Simulation summary

Ca$_{2}$AsH (P4/nmm) was studied in DFT-PBEsol, where its bulk modulus equals 51 GPa.

Within PET-MAD-S 1.6 (machine-learned potential), Cd2Mg2Se3Te (P3m1) is found to have a bulk modulus of 45 GPa.

Within MACE-MPA-0 (machine-learned potential), HfZr$_{2}$N$_{3}$ (P2$_{1}$/m) is found to have a bulk modulus of 257 GPa.

Within rVV10, La$_{2}$SiBr$_{2}$ (R-3m) is found to have a bulk modulus of 28 GPa.

HfCoNi$_{4}$ (F-43m) was studied in PET-OMat-S (machine-learned potential), where its bulk modulus equals 184 GPa.

Within PET-OMat-S (machine-learned potential), Mn$_{2}$HgGa (P4/mmm) is found to have a bulk modulus of 75 GPa.

ScMo$_{5}$ (C2/m) was studied in DFT-PBEsol, where its bulk modulus equals 217 GPa.

Within PET-OMat-S (machine-learned potential), La$_{9}$Ni$_{2}$Sn$_{3}$ (P-3m1) is found to have a bulk modulus of 38 GPa.

Within MACE-MPA-0 (machine-learned potential), V$_{7}$Ag (I4/mmm) is found to have a bulk modulus of 142 GPa.

Within PET-OMat-S (machine-learned potential), Zn$_{6}$S$_{2}$SeTe$_{3}$ (P3m1) is found to have a bulk modulus of 50 GPa.

Within PET-MAD-S 1.6 (machine-learned potential), TaNbWRu3 (P4mm) is found to have a bulk modulus of 213 GPa.

YWO$_{4}$ (Cmmm) was studied in DFT-PBEsol, where its bulk modulus equals 193 GPa.

Within DFT-PBEsol, B2 NiAl (Pm-3m) is found to have a bulk modulus of 173 GPa. In experiments on NiAl (Pm-3m), the bulk modulus is 166 GPa.

C$_{5}$H$_{4}$Cl$_{2}$OS$_{2}$ (C2/c) (cell parameters taken from C$_{5}$H$_{4}$Br$_{2}$OS$_{2}$) was studied in r²SCAN+D3(BJ), where its bulk modulus equals 8 GPa.

Within PET-OMat-S (machine-learned potential), TaPt$_{6}$Pb (Amm2) is found to have a bulk modulus of 183 GPa.

Mn$_{2}$Fe$_{2}$Co$_{3}$ (R3m) was studied in SevenNet-0 (machine-learned potential), where its bulk modulus equals 283 GPa.

Within hybrid DFT (HSE06), NbC (F-43m) is found to have a bulk modulus of 226 GPa. When NbC (Fm-3m) is measured, the bulk modulus is 320 GPa (298 K, isothermal).

ScSb (P6$_{3}$/mmc) (NiAs-type starting geometry) was studied in DFT-PBEsol, where its bulk modulus equals 71 GPa. In experiments on ScSb (Fm-3m), the bulk modulus is 58 GPa (powder, synchrotron X-ray diffraction under pressure).

antiperovskite Lu3AlC (Pm-3m) was studied in PET-OMat-S (machine-learned potential), where its bulk modulus equals 87 GPa.

In$_{4}$B$_{3}$As$_{7}$ (R3m) was studied in PET-OMAD-S (machine-learned potential), where its bulk modulus equals 67 GPa.

Within MACE-MPA-0 (machine-learned potential), V$_{4}$Ni (Fmmm) (12 GPa) is found to have a bulk modulus of 254 GPa.

Within DFT-PBEsol, Ca$_{2}$Sc$_{3}$O$_{6}$ (C2/m) is found to have a bulk modulus of 133 GPa.

CaCuZnGe$_{2}$ (I-4m2) was studied in HSE12, where its bulk modulus equals 74 GPa.

Within DFT (r2SCAN), BeCd3SeTe3 (Amm2) is found to have a bulk modulus of 47 GPa.

Within PET-OMat-S (machine-learned potential), Ca$_{2}$FeBiO$_{6}$ (C2/m) (remark: not the ground state) is found to have a bulk modulus of 128 GPa.

Within DFT-PBEsol, UCuP$_{2}$ (P4/nmm) is found to have a bulk modulus of 136 GPa.

Within SevenNet-0 (machine-learned potential), ordered Zn$_{0.75}$Cd$_{0.25}$SiAs$_{1.5}$Sb$_{0.5}$ (P1) is found to have a bulk modulus of 57 GPa.

Sn2Cr3Te8 (C2/m) was studied in MACE-MPA-0 (machine-learned potential), where its bulk modulus equals 25 GPa.

Within SevenNet-0 (machine-learned potential), ordered WMo$_{2}$Al$_{0.5}$Ga$_{0.5}$ (P1) is found to have a bulk modulus of 254 GPa.

V$_{4}$WCr$_{3}$N$_{4}$ (Amm2) was studied in DFT-PBEsol, where its bulk modulus equals 312 GPa.

LiYbSn (P-6m2) was studied in MACE-MPA-0 (machine-learned potential), where its bulk modulus equals 36 GPa.

Within DFT (r2SCAN), Sr$_{3}$Mg$_{2}$Ag$_{2}$As$_{4}$ (P-3m1) is found to have a bulk modulus of 55 GPa.